Simulation summary

Ti2Ag (space group I4/mmm, #139), under uniaxial strain of +0.75% in the [100] direction by WC => volume 16.7 Å³ per atom
BaSiN2O8 (space group C2/m, #12) by GGA-PBEsol => volume 10.7 Å³ per atom
RbNa2Au3BiAs (space group R3m, #160) by HSE => volume 27.0 Å³ per atom
TiPd2 (space group I4/mmm, #139), 5 GPa by MEAM (force field) => volume 14.7 Å³ per atom
Y4Zn2Al (space group R-3m) by HSE => volume 25.6 Å³ per atom
SnCdTeSe (space group P4/mmm, #123) by PET-OMat-S (machine-learned potential) => volume 28.5 Å³ per atom
MgGa2SiN4 (space group Pmm2) by PET-OMAD-S (machine-learned potential) => volume 11.1 Å³ per atom
wurtzite-derived Mg2PN3, under uniaxial strain of -2.4% in the [010] direction by HSE => volume 10.6 Å³ per atom; vs expt.: unstrained Mg2PN3 (Cmc21): volume = 10.87 Å³/atom (diffraction)
Fe2Co2Si (space group R-3m, #166) by r²SCAN => volume 11.0 Å³ per atom
Li2TlAsS4 (space group I-42m, #121) by HSE => volume 22.8 Å³ per atom
In2Te (space group Cmcm, #63), 2 GPa by SevenNet-l3i5 (machine-learned potential) => volume 29.9 Å³ per atom
In4GaAlN3As3 (space group Cm), at 5 GPa by GGA-PBEsol => volume 18.3 Å³ per atom
FeRu4In5 (space group P4/mmm, #123) by SevenNet-l3i5 (machine-learned potential) => volume 17.1 Å³ per atom
Pb2H3Cl (space group P-3m1) by r²SCAN => volume 16.9 Å³ per atom
NbSi (space group Amm2) by r²SCAN => volume 15.9 Å³ per atom
Li4PbP2 (space group R-3m, #166) by MACE-MPA-0 (machine-learned potential) => volume 20.4 Å³ per atom